| crystal | space group | system | measured | method | theoretical band gap [eV] |
|---|---|---|---|---|---|
| LuSi₂TaO₈ | I-4m2, No. 119 | - | - | B1WC | 4.97 |
| V₂PdN | P6₃/mmc, No. 194 | using the Ti₂PdN cell parameters | - | HSE06 | 0.00 |
| SnPtS₄ | P3m1, No. 156 | 1:1 superlattice | - | r2SCAN+rVV10 | 1.14 |
| ordered MgSe₀.₅Te₀.₅ | P3m1, No. 156 | ε_biax = -1.5% in the (0001) plane, all other strains zero | - | GW (G0W0@PBEsol) | 3.06 |
| H₄GeNCl₃ | R3, No. 146 | - | - | evGW@r2SCAN | 5.57 |
| full-Heusler MnCo₂Si | - | +1.5% (110) biaxial strain | unstrained MnCo2Si (full-Heusler, Fm-3m): band gap 0 eV (metallic, no gap) | r²SCAN | 0.00 |
| NaTlS2 | R-3m | - | - | N12-SX | 1.52 |
| 8H-carborundum | - | +1.5% uniaxial deformation along [0001] | unstrained SiC (8H, P63mc): band gap 2.86 eV (indirect, exciton gap) | r²SCAN | 2.08 |
| rock-salt PbSe | Fm-3m | - | band gap 0.26 eV (295 K, optical absorption edge) | HSE12 | 0.93 |
| ordered WSi₀.₅Ge₁.₅ | C2, No. 5 | - | - | LDA | 0.00 |
| Ti3WCu2 | P4/mmm | - | - | HISS | 0.00 |
| YAlN₂ | P3m1, No. 156 | -1.5% (10-10) biaxial strain | - | DD-RSH-CAM | 3.19 |